{"compound": "Li2CrV(P2O7)2", "space_group": "P1", "method": "HSE06", "calculated least direct gap [eV]": 3.44}
{"compound": "Cs₃TmY₂Te₆", "space_group": "C2/m, #12", "method": "r2SCAN+rVV10", "remark": "4f levels left out", "calculated least direct gap [eV]": 2.16, "calculated band gap with spin-orbit coupling [eV]": 1.26, "calculated least direct gap with spin-orbit coupling [eV]": 2.01}
{"compound": "antifluorite dirubidium telluride", "space_group": "Fm3̄m, #225", "method": "HSE06", "calculated least direct gap [eV]": 2.94, "calculated band gap with spin-orbit coupling [eV]": 2.51, "calculated least direct gap with spin-orbit coupling [eV]": 2.72, "experimental value": "Rb2Te (phase not stated): band gap = 3.3 eV"}
{"compound": "Pb₂HgO₂BrCl", "space_group": "Cm, #8", "method": "HSE06", "calculated least direct gap [eV]": 3.47, "calculated band gap with spin-orbit coupling [eV]": 3.04, "calculated least direct gap with spin-orbit coupling [eV]": 3.28}
{"compound": "CaSeO₄ (calcium selenate)", "space_group": "P6₄22, #181", "method": "HSE06", "calculated least direct gap [eV]": 5.99, "calculated band gap with spin-orbit coupling [eV]": 5.99}
{"compound": "AlOCl (aluminum chloride oxide)", "space_group": "Pca2₁, #29", "method": "HSE06", "calculated least direct gap [eV]": 5.62, "calculated band gap with spin-orbit coupling [eV]": 5.61}
{"compound": "Ba₂CaCuMn₂F₁₄", "space_group": "C2/c, #15", "method": "HSE06", "calculated least direct gap [eV]": 3.87}
{"compound": "cubic caesium perchlorate", "method": "HSE06", "calculated least direct gap [eV]": 7.39, "calculated band gap with spin-orbit coupling [eV]": 7.39}
{"compound": "CaZnTi₂O₆", "space_group": "C2/c, #15", "method": "HSE06", "calculated least direct gap [eV]": 5.18, "calculated band gap with spin-orbit coupling [eV]": 5.15}
{"compound": "GaUI4", "space_group": "C2/m", "method": "HSE06", "calculated least direct gap [eV]": 1.80}
{"compound": "NdP5O14", "space_group": "P21/c", "method": "HSE06", "remark": "4f levels left out", "calculated least direct gap [eV]": 7.54}
{"compound": "TlIn₂WF₈", "space_group": "C2/m, #12", "method": "HSE06", "calculated least direct gap [eV]": 1.01}
{"compound": "Sr2DyMoO6", "space_group": "P21/c", "method": "HSE06", "remark": "4f levels left out", "calculated least direct gap [eV]": 1.37}
{"compound": "LiPbSmCl6", "space_group": "P-31c", "method": "r2SCAN+rVV10", "remark": "4f levels left out", "calculated least direct gap [eV]": 4.47}
{"compound": "GeS (germanium(II) sulfide)", "space_group": "Cmcm, #63", "method": "HSE06", "calculated least direct gap [eV]": 1.46, "calculated band gap with spin-orbit coupling [eV]": 0.82, "experimental value": "GeS (Pnma): smallest direct gap = 1.6 eV (single crystal, room-temperature absorption); GeS (orthorhombic, Pnma): band gap = 1.65 eV (direct)"}
{"compound": "K2TlAsCl6", "space_group": "R3", "method": "r2SCAN+rVV10", "calculated least direct gap [eV]": 2.39, "calculated band gap with spin-orbit coupling [eV]": 2.03}
{"compound": "Sr6SbSe4", "space_group": "Cmcm", "method": "HSE06", "calculated least direct gap [eV]": 0.31}
{"compound": "KTiCl₃", "space_group": "P1, #1", "method": "HSE06", "calculated least direct gap [eV]": 2.41}
{"compound": "Rb₃TeS₂", "space_group": "P6̄2m, #189", "method": "r2SCAN+rVV10", "calculated least direct gap [eV]": 1.16, "calculated band gap with spin-orbit coupling [eV]": 0.58}
{"compound": "In2PoS4", "space_group": "I4/m", "method": "r2SCAN+rVV10", "calculated least direct gap [eV]": 2.05, "calculated band gap with spin-orbit coupling [eV]": 1.99}
{"compound": "Rb5AuPoO2", "space_group": "P4/mmm", "method": "HSE06", "calculated least direct gap [eV]": 2.37, "calculated band gap with spin-orbit coupling [eV]": 1.88, "calculated least direct gap with spin-orbit coupling [eV]": 2.01}
{"compound": "BaV₁₃O₁₈", "space_group": "P1, #1", "method": "HSE06", "calculated least direct gap [eV]": 1.31}
{"compound": "C10H18O5", "space_group": "C2", "method": "HSE06", "calculated least direct gap [eV]": 6.71, "calculated band gap with spin-orbit coupling [eV]": 6.71}
{"compound": "CuPO₃", "space_group": "C2/m, #12", "method": "HSE06", "calculated least direct gap [eV]": 3.15, "calculated band gap with spin-orbit coupling [eV]": 3.06}